At the DFT (PBEsol) level, Y2Mn2O3S3 (P-4m2) shows a density of states within about 0.2 eV of the Fermi energy of 0.433 states/eV per atom and a max. atomic spin moment ms of 2.816 Bohr magnetons.
At the r2SCAN meta-GGA level, Mn3Ge (Pm-3m) shows a density of states within about 0.2 eV of the Fermi energy of 0.627 states/eV per atom, a ⟨vF⟩ of 2.940 10⁵ m/s, a DOS spin polarization near EF of -43.60 % and a max. atomic spin moment ms of 3.174 Bohr magnetons. As measured, Mn3Ge (hexagonal, P63/mmc) has an ordered moment of 2 μB (for Mn, neutron diffraction).
At the DFT-LDA level, AuBiTe2 (P3m1) shows a density of states within about 0.2 eV of the Fermi energy of 0.296 states/eV per atom and a ⟨vF⟩ of 4.609 10⁵ m/s.
According to DFT (PBE), CdI2-type iridium ditelluride has a density of states within about 0.2 eV of the Fermi energy of 0.590 states/eV per atom and a ⟨vF⟩ of 5.787 10⁵ m/s.
According to WC, hcp copper (+2.4% biaxial (11-20) strain at constant perpendicular cell length) has a density of states within about 0.2 eV of the Fermi energy of 0.335 states/eV per atom, a ⟨vF⟩ of 9.576 10⁵ m/s and an average in-plane normal stress (+ tensile, − compressive) of 7.565 GPa.
At the vdW-DF level, YPSe2Te2 (P-6m2) shows a density of states within about 0.2 eV of the Fermi energy of 0.430 states/eV per atom.
At the DFT (PBEsol) level, NiCuAl4 (P4/mmm) (at the lattice parameters of AgCuAl4) shows a density of states within about 0.2 eV of the Fermi energy of 0.386 states/eV per atom.
At the DFT-LDA level, TaRuAlCo (Pmmm) shows a density of states within about 0.2 eV of the Fermi energy of 0.801 states/eV per atom, a ⟨vF⟩ of 2.895 10⁵ m/s, a DOS spin polarization near EF of 14.34 % and a max. atomic spin moment ms of 0.278 Bohr magnetons.
At the DFT (PBEsol) level, Ti2Mo2CN (Imm2) (+0.8% biaxial strain in the (100) plane) shows a density of states within about 0.2 eV of the Fermi energy of 0.735 states/eV per atom, an energy difference ΔE with respect to the unstrained lattice of 2.359 meV per atom and an average in-plane normal stress (+ tensile, − compressive) of 3.915 GPa.
According to DFT (PBE), Be2YNbSi2 (P-3m1) ((0001) biaxial strain, ε = -2%) has a density of states within about 0.2 eV of the Fermi energy of 0.202 states/eV per atom.
At the vdW-DF level, TaVW2 (Pmmm) shows a density of states within about 0.2 eV of the Fermi energy of 0.969 states/eV per atom and a ⟨vF⟩ of 4.714 10⁵ m/s.
According to DFT (PBE), PdReSe4 (P3m1) (at p = 0.5 GPa) has a density of states within about 0.2 eV of the Fermi energy of 0.629 states/eV per atom, a DOS spin polarization near EF of 68.16 % and a max. atomic spin moment ms of 0.775 Bohr magnetons.
According to DFT (PBEsol), MgSiPAs (R3m) ((0001) biaxial strain, ε = +3%) has a density of states within about 0.2 eV of the Fermi energy of 0.336 states/eV per atom, a ⟨vF⟩ of 2.991 10⁵ m/s and an average in-plane normal stress (+ tensile, − compressive) of 2.598 GPa.
According to r2SCAN meta-GGA, a sheet of TaTeSe (uniaxial strain εyy = +0.8%, y in-plane and ⊥ shortest lattice vector) has a density of states within about 0.2 eV of the Fermi energy of 0.843 states/eV per atom, an energy difference ΔE with respect to the unstrained lattice of 0.478 meV per atom and an in-plane uniaxial stress (+ tensile, − compressive) of 0.662 N/m.
At the PW91 level, HfRuMoN3 (I4mm) (at p = 16 GPa) shows a density of states within about 0.2 eV of the Fermi energy of 0.637 states/eV per atom.
According to DFT (PBEsol), Nb4P2O (P-6m2) (at 4 GPa) has a density of states within about 0.2 eV of the Fermi energy of 0.468 states/eV per atom.
According to DFT (PBEsol), hcp aluminium has a density of states within about 0.2 eV of the Fermi energy of 0.410 states/eV per atom and a ⟨vF⟩ of 15.02 10⁵ m/s.
At the DFT-LDA level, fct CoPt shows a density of states within about 0.2 eV of the Fermi energy of 1.216 states/eV per atom, a ⟨vF⟩ of 3.704 10⁵ m/s, a DOS spin polarization near EF of -61.65 % and a max. atomic spin moment ms of 1.831 Bohr magnetons. Experimentally, CoPt (P4/mmm) has an ordered moment of 1.7 μB (for Co, on a powder).
At the r2SCAN meta-GGA level, Au4NCl (I-4m2) (at p = 16 GPa) shows a density of states within about 0.2 eV of the Fermi energy of 0.163 states/eV per atom.
According to DFT (PBEsol), CdSiSe2 (P-6m2) (under uniaxial strain of -2% in the [0001] direction) has a density of states within about 0.2 eV of the Fermi energy of 0.252 states/eV per atom.
At the r2SCAN meta-GGA level, Sc6GaAlC2 (P4/mmm) (remark: doubtful) shows a density of states within about 0.2 eV of the Fermi energy of 0.122 states/eV per atom.
According to r2SCAN meta-GGA, B2 PdMn (Pm-3m) (remark: not the ground state) has a density of states within about 0.2 eV of the Fermi energy of 0.455 states/eV per atom, a ⟨vF⟩ of 7.246 10⁵ m/s, a DOS spin polarization near EF of -34.78 % and a max. atomic spin moment ms of 4.022 Bohr magnetons. Measurements on PdMn (CuAuI type, P4/mmm) find an ordered moment of 4.4 μB (for Mn, 298 K, neutron diffraction).
According to PBE+D3(BJ), Hg2Ga2SSe3 (P3m1) has a density of states within about 0.2 eV of the Fermi energy of 0.426 states/eV per atom.
According to DFT (PBEsol), TaSe4 (P4/mcc) (remark: doubtful) has a density of states within about 0.2 eV of the Fermi energy of 0.273 states/eV per atom.
According to LAK, Th3B2C3 (P2/m) has a density of states within about 0.2 eV of the Fermi energy of 0.289 states/eV per atom.
According to PBE+D3(BJ), Ca3La3Sn2 (Pmmm) has a density of states within about 0.2 eV of the Fermi energy of 0.998 states/eV per atom.
According to SCAN, Hf3MoN4 (Cmmm) has a density of states within about 0.2 eV of the Fermi energy of 0.234 states/eV per atom.
At the rev-vdW-DF2 level, VSbS3 (P3m1) shows a density of states within about 0.2 eV of the Fermi energy of 0.287 states/eV per atom, a DOS spin polarization near EF of 96.58 % and a max. atomic spin moment ms of 1.851 Bohr magnetons.
According to r2SCAN meta-GGA, platinum monosilicide (P6_3mc) has a density of states within about 0.2 eV of the Fermi energy of 0.303 states/eV per atom and a ⟨vF⟩ of 9.796 10⁵ m/s.
According to DFT (PBEsol), Li2AuGe (F-43m) has a density of states within about 0.2 eV of the Fermi energy of 0.255 states/eV per atom, a ⟨vF⟩ of 9.757 10⁵ m/s, a Hill-averaged shear modulus GH of 35.81 GPa, a Hill-averaged Young's modulus of 92.16 GPa, a c11 of 90.31 GPa and a c12 of 62.88 GPa.
According to RPBE, Sc2Ag5Al (R-3m) (under uniaxial strain of -1% in the [11-20] direction) has a density of states within about 0.2 eV of the Fermi energy of 0.611 states/eV per atom.
At the DFT (PBE) level, Pt3Fe (Cmmm) ((001) biaxial strain, ε = +3%) shows a density of states within about 0.2 eV of the Fermi energy of 0.986 states/eV per atom, a DOS spin polarization near EF of -33.73 % and a max. atomic spin moment ms of 3.290 Bohr magnetons. In the lab, unstrained Pt3Fe (Cu3Au type, Pm-3m) shows an ordered moment of 3.3 μB (for Fe, atomically ordered, neutron diffraction).